DFT results

We ran AM05 on Nb2AlC in R-3m, no. 166 and found that its mean atomic volume is 14.6 Å3/atom.
We ran DFT (LDA) on SnZnSe2 in R3m, no. 160 and found that its GH is 17.27 GPa, its Young's modulus (Voigt–Reuss–Hill average) is 43.96 GPa, its C11 is 78.72 GPa, its C12 is 26.95 GPa and its C13 is 14.48 GPa.
We ran PET-OMAD-S (machine-learned potential) on GaAl5P6 in C222, no. 21 (remark: without LO-TO splitting) and found that its highest optical phonon frequency at Γ is 442 cm^-1.
When Li2Sr2PAs in P-6m2, no. 187 is calculated with CAM-B3LYP, the computed energy gap is 4.64 eV.
We ran DFT-HSE06 on Mg2Cd2ZnS5 in Imm2, no. 44 and found that its computed energy gap is 3.10 eV.
We ran DFT-HSE06 on AgInGeO4 in I-4 and found that its computed energy gap is 2.26 eV.
We ran SCAN+rVV10 on marcasite-type RuSb2 in Pnnm, no. 58 and found that its mean atomic volume is 21.1 Å3/atom. In experiments on it, the volume is 21.05 Å³/atom (diffraction).
We ran MS2 on Ti2IrSi3 in P4/mmm, no. 123 (remark: doubtful: it includes the strain energy of another functional's geometry) and found that its formation energy per atom is -0.42 eV atom⁻¹.
When KBrCl2 in R-3m (+1.5% shear strain between [1-100] and [0001]) is calculated with DFT-r2SCAN (remark: without LO-TO splitting), the highest optical phonon frequency at Γ is 272 cm^-1.
When Nd2AuZnSi2 in P-6m2 is calculated with DFT-r2SCAN, the density of electronic states g(E) within roughly 0.2 eV on either side of the Fermi level is 1.598 states/eV per atom, the spin polarisation near the Fermi level is 93.01 % and the largest local magnetic moment (spin contribution) is 3.114 Bohr magnetons.
We ran DFT-HSE06 on ZrNb2Mo3 in P4/mmm, no. 123 and found that its density of electronic states g(E) within roughly 0.2 eV on either side of the Fermi level is 0.884 states/eV per atom.
We ran DFT-r2SCAN on Tl3VSe4 in I-43m and found that its minimum optical phonon frequency ω_min at the Γ point (imaginary modes negative) is 31.13 cm^-1.
When beta-cristobalite SiO2 in I-42d, no. 122 is calculated with DD-RSH-CAM, the computed smallest direct gap is 11.10 eV. When SiO2 (P42/mnm) is measured, the optical gap is 8.75 eV (single crystal, 290 K, optical absorption threshold).
We ran MS2 on Zr3Ir2RhAl3 in P-62m, no. 189 and found that its density of electronic states g(E) within roughly 0.2 eV on either side of the Fermi level is 0.530 states/eV per atom.
We ran DFT-HSE06 on Ge4S7O in Cm, no. 8 (remark: doubtful: it includes the strain energy of another functional's geometry) and found that its formation energy per atom is -0.32 eV atom⁻¹.
When Au2Br3Cl in Pm is calculated with r2SCAN+D3(BJ), the lattice parameter a is 6.834 Å, the cell parameter along the b axis is 3.701 Å, the c-axis lattice parameter is 7.333 Å, the mass per unit volume is 6.610 g/cc, the ⟨dNN⟩ is 2.525 Å and the β angle of the conventional unit cell is 115.0 degrees.